Calculated properties

formula	symmetry	system	method	remark	result	observed
SnPbZnMgS4	No. 10	+2.4% uniaxial deformation along [010], cell otherwise fixed	hybrid DFT (HSE06)	-	theoretical smallest direct gap 0.732 eV	-
CuAu-ordered AlCuSe2	-	uniaxial strain ∥ [110]: -0.8%	PET-MAD-S 1.6+D3(BJ) (machine-learned potential)	-	volume 21.1 Å³/atom	unstrained AlCuSe2 (I-42d): volume 21.54 Å³/atom (diffraction)
NiAu2	I4/mmm	-	PBEsol+DMFT	-	theoretical band gap 0.00 eV	-
Al2Ge4O11	No. 2	-	DFT-PBEsol	doubtful: it includes the strain energy of another functional's geometry	energy of formation -1.96 eV/atom	-
InMg3Ni2Rh2	No. 69	-	r2SCAN+rVV10	-	volume 14.5 Å³/atom	-
ZnLiN	No. 216	uniaxial strain ∥ [111]: +0.5%	PET-OMat-S+D3(BJ) (machine-learned potential)	-	energy relative to the unstrained cell 0.127 meV/atom; uniaxial stress, positive in tension 0.884 GPa	-
2H-MoTe2	No. 194	-2% isotropic strain within the (0001) plane	hybrid DFT (HSE06)	-	theoretical band gap 1.16 eV	unstrained MoTe2 (2H, P63/mmc): band gap 0.88 eV (300 K, infrared measurement at ambient conditions)
WP2	No. 12	-1.5% isotropic strain within the (100) plane	DFT (r2SCAN)	-	theoretical band gap 0.00 eV	unstrained WP2 (Cmc21): band gap 0 eV (a metal, no gap)
RuNO2F6	Cmmm	at 3 GPa	rVV10	doubtful: it relaxed to a cell whose proportions differ from the given one's by over 8%; without LO-TO splitting	top optical phonon 2322 cm-1	-
Al2MoTi	No. 44	-	DFT-PBEsol	-	lowest optical phonon at the zone centre (negative if imaginary) 147.8 cm⁻¹	-
TaGaO4	No. 30	-	rev-vdW-DF2	doubtful: it includes the strain energy of another functional's geometry	energy of formation -2.60 eV/atom	-
AgNi2InSb	P3m1	-	DFT (LDA)	-	energy of formation -0.16 eV/atom	-
MoAs2	C2/m	at 5 GPa	DFT (r2SCAN)	-	elastic Debye temperature 461.0 K	-
ordered In0.25Al0.75P0.5Sb0.5	No. 115	-	DFT (r2SCAN)	-	volume 26.1 Å³/atom	-
ordered Hf0.2Ti0.8S2	No. 12	-	r2SCAN+rVV10	-	mean distance from the Ti site to its 6 nearest neighbours 2.428 Å	-
half-Heusler PdZrGe	-	-	DFT-PBEsol	-	hole mass (harmonic mean over directions) 0.524 m_e; shear modulus (Hill average) 59.37 GPa; Young's modulus (Hill average) 156.7 GPa; elastic constant C11 200.9 GPa; elastic constant C12 117.3 GPa	-